1. Zn2NiSeO6 (space group C2/c): r²SCAN+U volume 11 Å³ per atom
2. La2ZnAs4 (space group I-4m2): DFT (r2SCAN) volume 24 Å³ per atom
3. Sb2S3 (space group R-3m): rev-vdW-DF2 volume 24 Å³ per atom; vs expt.: Sb2S3 (Pnma): volume 24.37 Å³/atom (diffraction)
4. MgCd4O5 (space group P-6m2): DFT (r2SCAN) volume 15 Å³ per atom
5. Ba3Sc2F12 (space group P4/mbm): DFT (r2SCAN) volume 15 Å³ per atom
6. La4Mg3Sn (space group R-3m): DFT (r2SCAN) volume 31 Å³ per atom
7. SrGe2 (space group P-3m1): rev-vdW-DF2 volume 25 Å³ per atom; vs expt.: volume 25.11 Å³/atom (diffraction)
8. LaTeI (space group Pnma): DFT (r2SCAN) volume 40 Å³ per atom
9. Rb2AgAs (space group Cmcm): r²SCAN+rVV10 volume 32 Å³ per atom
10. Cr8O21 (space group P-1): DFT (r2SCAN) volume 14 Å³ per atom
11. MnWO4 (space group P2/c): r²SCAN+rVV10 volume 11 Å³ per atom; vs expt.: volume 11.50 Å³/atom (diffraction)
12. SrCa3Hf4O12 (space group Pm): r²SCANh volume 13 Å³ per atom
13. Ba2La2MgTi3O12 (space group P1): DFT (r2SCAN) volume 13 Å³ per atom
14. ZnBe2Te3 (space group Cc): r²SCAN+rVV10 volume 24 Å³ per atom
15. Sm2TlH2 (space group I4/mmm): DFT (r2SCAN) volume 19 Å³ per atom
16. Ca3YPt4 (space group Pm): DFT (r2SCAN) volume 23 Å³ per atom